Calculated properties

In the lab, unstrained Ni3Fe (Pm-3m) shows a volume of 11.14 Å³/atom (diffraction).
Q: What does DFT-PBEsol give for Ni3Fe (R-3m) (+1% biaxial strain in the (0001) plane)?
A: The volume is 10.7 Å³ per atom.

Measurements on Ge (Fd-3m) find a volume of 22.64 Å³/atom (298 K, diffraction).
Q: What does DFT-PBE give for 4H-Ge (P63/mmc)?
A: The volume is 24.6 Å³ per atom.

When PdS2 (Pbca) is measured, the volume is 18.99 Å³/atom (diffraction).
Q: What does rVV10 give for orthorhombic PdS₂ (No. 61)?
A: The volume is 19.8 Å³ per atom.

Task: estimate the SevenNet-0 (machine-learned potential) result for Zn₂InAl₃O₈ (No. 8) (-1.5% biaxial strain in the (010) plane).
Answer: volume 10.7 Å³ per atom

Task: estimate the PET-OMat-S (machine-learned potential) result for Pb₃Mg₃S₂Se₄ (No. 99).
Answer: volume 25.2 Å³ per atom

Q: What does rVV10 give for NbWS₄ (No. 187)?
A: The volume is 19.3 Å³ per atom.

Measurements on K2Te (Fm-3m) find a volume of 45.15 Å³/atom (diffraction).
Task: estimate the WC result for K₂Te (No. 225).
Answer: volume 44.6 Å³ per atom

Task: estimate the GFN1-xTB (tight binding) result for Al₃PAs₂ (No. 156) (+0.5% biaxial strain in the (0001) plane).
Answer: volume 21.7 Å³ per atom

Task: estimate the DFT-PBEsol result for TaGe (No. 216).
Answer: volume 24.1 Å³ per atom

Task: estimate the revPBE result for Cs2CdS2O6 (R-3m) (remark: doubtful: it relaxed to a cell whose proportions differ from the given one's by over 8%).
Answer: volume 21.4 Å³ per atom

Task: estimate the EAM (force field) result for Ni₂CuAl₃ (No. 6) (+0.75% biaxial strain in the (100) plane) (remark: doubtful: it relaxed to a cell whose proportions differ from the given one's by over 8%).
Answer: volume 14.2 Å³ per atom

Task: estimate the DFT-PBEsol result for γ-TiAl (P4/mmm) (+2.4% biaxial strain in the (100) plane).
Answer: volume 16.3 Å³ per atom

Task: estimate the PET-MAD-S 1.6 (machine-learned potential) result for WReO6 (P4/mmm).
Answer: volume 13.4 Å³ per atom

Q: What does DFT-PBE give for SrNiOTe (No. 63)?
A: The volume is 23.1 Å³ per atom.

Q: What does DFT-PBEsol give for Ag₂CuAl (No. 187) (at 4 GPa)?
A: The volume is 14.5 Å³ per atom.

Experimentally, InP (F-43m) has a volume of 25.27 Å³/atom (diffraction).
Task: estimate the DFT-PBEsol result for ZB InP.
Answer: volume 25.4 Å³ per atom

Experimentally, CaH2 (Pnma) at ambient pressure has a volume of 12.25 Å³/atom (150 K, diffraction).
Q: What does AM05 give for CaH₂ (No. 225) (at 1.5 GPa)?
A: The volume is 12.7 Å³ per atom.

Q: What does SevenNet-l3i5 (machine-learned potential) give for SrCaO2 (R-3m)?
A: The volume is 15.9 Å³ per atom.

Task: estimate the DFT-PBE result for BaSrHfTiO6 (Pmmm).
Answer: volume 13.6 Å³ per atom

Q: What does DFT-PBE give for CuAu-I-type Ga₂AsSb?
A: The volume is 26.9 Å³ per atom.

Q: What does GFN1-xTB (tight binding) give for AlB₇P₈ (No. 44) (at 0.5 GPa)?
A: The volume is 16.1 Å³ per atom.

Task: estimate the PET-MAD-S 1.6 (machine-learned potential) result for Sb2PAs (R3m).
Answer: volume 27.5 Å³ per atom

Task: estimate the DFT-r2SCAN result for RuTiCN (No. 186).
Answer: volume 10.7 Å³ per atom

Task: estimate the MACE-MPA-0 (machine-learned potential) result for PtCu4 (Immm) (+2.4% biaxial strain in the (001) plane).
Answer: volume 13.2 Å³ per atom

As measured, unstrained HfSiO4 (I41/amd) has a volume of 10.73 Å³/atom (diffraction).
Q: What does PET-OMat-S (machine-learned potential) give for HfSiO₄ (No. 216) (-1.2% uniaxial strain along [111])?
A: The volume is 23.3 Å³ per atom.

Q: What does DFT-r2SCAN give for CoPtGeSi (No. 31)?
A: The volume is 14.0 Å³ per atom.

Q: What does DFT-PBE give for SnSi₇ (No. 8)?
A: The volume is 22.1 Å³ per atom.

Q: What does EAM (force field) give for FePt₂Ni (No. 65)?
A: The volume is 12.7 Å³ per atom.

Q: What does MACE-MPA-0 (machine-learned potential) give for Co₂NCl (No. 156) (remark: doubtful: it relaxed to a cell whose proportions differ from the given one's by over 8%)?
A: The volume is 14.2 Å³ per atom.

In the lab, unstrained WO3 (P21/c) shows a volume of 13.24 Å³/atom (diffraction).
Q: What does DFT-PBEsol give for gamma-WO₃ (-1.6% biaxial strain in the (001) plane)?
A: The volume is 13.4 Å³ per atom.

Task: estimate the SevenNet-l3i5+D3(BJ) (machine-learned potential) result for AlB7N8 (Pmm2) (at 1 GPa).
Answer: volume 9.8 Å³ per atom

Q: What does DFT-PBEsol give for CoPt₂Ni₃Si₆ (No. 99) (+0.5% biaxial strain in the (001) plane)?
A: The volume is 12.5 Å³ per atom.